Simulation summary

TiPtS₄ [P3̄m1]
functional: BEEF-vdW
calculated band gap: 0.2 eV

fluorite titania [Fm3̄m]
functional: r2SCAN
volume: 9 Å³/atom
lab value: TiO2 (P42/mnm): volume 10.41 Å³/atom (diffraction)

lanthanum orthoarsenate [I4₁/amd], (001) plane strained biaxially by -3%, remaining dimensions unchanged
functional: PBEsol
calculated band gap: 4.0 eV

TaAu6Ag [C2/m]
functional: PBEsol
energy of formation: -0.1 eV/atom

AgAuGa2S8 [P-1]
functional: r2SCAN+SOC
density of states within about 0.4 eV of the Fermi level: 0.350 states/eV per atom

Zr3Ni2Si3Ge [Cm]
functional: r2SCAN
volume: 16 Å³/atom

Ta₂Ir₅Mn [Amm2]
functional: PBEsol+DMFT
largest lasting moment of a d shell in the paramagnet: 2.416 μB
largest instantaneous moment of a d shell: 2.903 μB

Sc₈Fe₂InGa₅ [I4/mmm]
functional: PBEsol
calculated band gap: 0.0 eV

cubic potassium hexabromotellurate(IV) [Fm3̄m], -1% strain applied along the [001] axis
functional: HSE06
mean electron mass: 0.40 m_e

thortveitite-type indium pyrosilicate, +0.8% strain applied along the [001] axis
functional: PET-OMAD-S (machine-learned potential)
volume: 12 Å³/atom
lab value: unstrained In2Si2O7 (C2/m): volume 11.89 Å³/atom (300 K, diffraction)

C₂Cl₄N₃P [Cmcm], at a pressure of 2 GPa
functional: GW (G0W0 from HSE06)
calculated band gap: 6.1 eV

lanthanum chromate(V) [I4₁/a], cell parameters taken from LaMoO₄
functional: r2SCAN
mean distance to the nearest neighbour: 1.865 Å
mean distance from the Cr site to its 4 nearest neighbours: 1.731 Å

AuAlSe₂ [R3̄m]
functional: vdW-DF2
bulk modulus: 50 GPa

MgCu₅O₆ [P4mm], at a pressure of 3 GPa
functional: rev-vdW-DF2
volume: 11 Å³/atom

Na2Li2MoO4 [C2/m]
functional: optB88-vdW
remark: doubtful: it includes the strain energy of another functional's geometry
energy of formation: -2.0 eV/atom

NaNbSe2 [P-6m2]
functional: LAK
hole mass (harmonic mean over directions): 0.763 m_e

Ta₆VFe [Fmmm]
functional: r2SCAN
volume: 16 Å³/atom

C₄H₄GaI₃N₂ [P1̄], (010) plane strained biaxially by -3.6%, remaining dimensions unchanged
functional: r2SCAN+D3(BJ)
mean distance to the nearest neighbour: 1.492 Å
shortest distance from C to its first shell of neighbours: 1.081 Å
longest distance from C to its first shell of neighbours: 1.082 Å

Ag₄Sn [R3̄m]
functional: MACE-MPA-0 (machine-learned potential)
volume: 20 Å³/atom

Zn₃STe₂ [C222], C222-type ordering
functional: r2SCAN
volume: 23 Å³/atom

AuSi4P2 [C2/m]
functional: SevenNet-0 (machine-learned potential)
remark: without LO-TO splitting
top optical phonon: 425 cm-1

CaPbCl₄ [C2/m]
functional: r2SCAN+rVV10
energy of formation: -2.1 eV/atom

Au6Ag5 [Immm]
functional: r2SCAN
density of states within about 0.4 eV of the Fermi level: 0.232 states/eV per atom

chromium titanium aluminium carbide [P6₃/mmc]
functional: PBEsol
net moment: 0.2 μB/atom

SrMn₇O₁₂ [Im3̄], ε_biax = -2% in the (001) plane
functional: r2SCAN
density: 5.551 g/cm³
mean distance to the nearest neighbour: 1.961 Å
shortest distance from Sr to its first shell of neighbours: 2.620 Å
longest distance from Sr to its first shell of neighbours: 2.695 Å
strain normal to the (001) plane: 1.991 %

Heusler UNi₂In
functional: LDA
density of states within about 0.2 eV of the Fermi level: 1.452 states/eV per atom
mean Fermi velocity: 1.932 10⁵ m/s

Hg₃ZnS₂Se₂ [Cmm2], -3% strain applied along the [100] axis
functional: PET-OMat-S+D3(BJ) (machine-learned potential)
volume: 26 Å³/atom

In₄P₂BiSb [Pm], Pm ordering, 83% unlike pairs
functional: r2SCAN
calculated band gap: 0.0 eV

C₁₀H₂CuF₁₂O₄ [P1̄], at a pressure of 4 GPa
functional: rVV10
remark: without LO-TO splitting
top optical phonon: 3238 cm-1

Ag₂HgGeS₂Se₂ [Fmm2]
functional: r2SCAN
calculated smallest direct gap: 0.196 eV

Pb2I3Br [P-3m1]
functional: r2SCAN
volume: 37 Å³/atom

NpCo₂Ge₂ [I4/mmm]
functional: LDA
net moment: 0.8 μB/atom